Q: What does r²SCAN give for Al3 As4 Ga2 In1 Sb2 (#8) (+3% uniaxial strain along [100]) (remark: without LO-TO splitting)?
A: The highest phonon wavenumber at q = 0 (without LO–TO splitting) is 351 1/cm.

Q: What does BEEF-vdW give for Mg1 Mo1 N2 (#194)?
A: The mean atomic volume is 9.9 A^3/atom.
When it is measured, the volume is 9.68 Å³/atom (298 K, diffraction).